According to r2SCAN, LaCrTeO₆ (P3̄1m) has a density of states within about 0.4 eV of the Fermi energy of 0.288 states/eV per atom, a DOS spin polarization near EF of 59.40 %, a largest local spin magnetic moment μ_spin of 2.387 μ_B and a total energy with respect to the P3̄1c-ordered phase of 279.4 meV/atom.
At the r²SCAN0 level, the copper bismuth sulfide CuBiS₂ (I4̄2d) shows a calculated Eg (direct) of 2.051 eV. As measured, CuBiS2 (Pnma) has a band gap of 1.65 eV (approximate value).
According to PET-OMAD-S (machine-learned potential), Ti₂CdPb intermetallic (I4/mmm) has an atomic volume of 18.9 Å³/atom.
At the PBE level, Cd3S2Te (P-3m1) shows a formation energy of -0.41 eV per atom.
At the WC level, MoNi₂Al intermetallic (Fm3̄m) shows an atomic volume of 12.6 Å³/atom.
At the vdW-DF-cx level, SnSi₄C₃Ge₂ (P3m1) (remark: doubtful: it includes the strain energy of another functional's geometry) shows a formation energy of 0.11 eV per atom.
According to MACE-MPA-0 (machine-learned potential), tricobalt tetraoxide (Fd3̄m) ([001]–[110] shear strain: +1.8%) has a strain-induced change in total energy of 0.576 meV/atom and a τ of 1.012 GPa.
At the PBEsol level, the barium strontium hafnium oxide BaSrHf₂O₆ (P4/mmm) shows an atomic volume of 14.0 Å³/atom.
According to GFN1-xTB (tight binding), Al2Ga4P3As3 (P1) (-2% uniaxial strain along [010]) has an atomic volume of 22.3 Å³/atom.
According to RPBE, a nanosheet of PbSb₂Te₄ has a valence band maximum below the vacuum level of 4.91 eV.
At the vdW-DF level, Ti₂W₂NiCu₃ intermetallic (I4mm) shows a formation energy of 0.08 eV per atom.
According to PBE, Zr3Ti5Si8 (Pmm2) (at 4 GPa) has a density of states within about 0.4 eV of the Fermi energy of 0.574 states/eV per atom.
According to PBEsol, wurtzite silicon carbide (starting from the wurtzite structure) has a wavenumber of the lowest-lying optical phonon at the Brillouin zone centre (negative if imaginary) of 253.4 cm⁻¹ and a ⟨ε∞⟩ of 7.156. As measured, it has an electronic permittivity of 6.51 (in the basal plane, long-wavelength limit of Cauchy fit to measured indices).
At the PBE level, Zr3Si3N8 (Pm) shows a calculated electronic band gap of 1.94 eV.
According to PET-OMat-S (machine-learned potential), the iron cobalt boride Fe₃CoB₄ (Pm) has a wavenumber of the lowest-lying optical phonon at the Brillouin zone centre (negative if imaginary) of 196.1 cm⁻¹.
At the r²SCAN+rVV10 level, In3GaTe2Se2 (P3m1) (-4.5% uniaxial strain along [1-100]) shows a calculated electronic band gap of 0.89 eV.
According to r²SCAN0, the yttrium scandium indium nitride Y₂ScInN₄ (C2/m) (+2.4% uniaxial deformation along [001], cell otherwise fixed) has a calculated electronic band gap of 2.90 eV.
According to PET-OMAD-S+D3(BJ) (machine-learned potential), the indium gallium aluminum nitride InGaAl₂N₄ (Pm) (ε_[100] = +1.5%, uniaxial) has a strain-induced change in total energy of 2.382 meV/atom and a σ (uniaxial, tension positive) of 4.387 GPa.
According to PBEsol, the scandium indium gallium oxide Sc₂InGaO₆ (R3) (ε_[11̄00] = +1.5%, uniaxial) has a strain-induced change in total energy of 1.598 meV/atom and a σ (uniaxial, tension positive) of 2.998 GPa.
At the PBE level, Ga₂SbB₃N₆ (P3m1) shows a calculated density of 5.477 g/cm3, an average nearest-neighbor distance of 1.717 Å, a lattice constant a of 2.891 Å, a unit cell dimension c of 15.82 Å and a mean Sb-site bond distance (CN = 4) of 2.286 Å.
According to WC+SOC, bcc Sn (Im-3m) (at 0.5 GPa) (remark: doubtful: it includes the strain energy of another functional's geometry) has an enthalpy relative to the Pm3̄m phase of -26.50 meV/atom.
At the PBE level, bismuth scandate (P4mm) (4 GPa) shows a calculated electronic band gap of 1.32 eV.
At the LDA level, Ga4AlNSb4 (Cm) shows an atomic volume of 23.9 Å³/atom.
According to PBEsol, the tantalum tungsten titanium silicide TaWTi₂Si₄ (Pmm2) (+1% (100) biaxial strain) has an atomic volume of 15.0 Å³/atom.